Computed values

crystal; space group; case; method; remark; average volume per atom [Å^3/atom]; experimental value
InAlSb₂; No. 156; -1% axial strain in the [11-20] direction; DFT (r2SCAN); -; 32.1; -
Rh₃Cu₃Al₂; No. 166; -; DFT (PBE); -; 13.6; -
LiBiO₂; No. 99; ε_biax = +1.5% in the (100) plane; r2SCAN+D4; -; 14.1; unstrained LiBiO2 (Ibam): volume = 14.51 Å³/atom (diffraction)
Cs₆OI₄; No. 167; -; DFT (PBE); -; 53.1; -
BaSrTi2O6; Amm2; -1% biaxial strain in the (010) plane; rigid-ion Morse (force field); doubtful; 12.3; -
Sc3InAl2N6; C2; -3% uniaxial strain along [001]; DFT (PBEsol); -; 10.3; -
indium nitride (InN); No. 216; +1.5% axial strain in the [110] direction; DFT (PBE); -; 16.4; unstrained InN (P63mc): volume = 15.39 Å³/atom (diffraction)
Co3PtSi4; R3; -; GFN1-xTB (tight binding); -; 12.6; -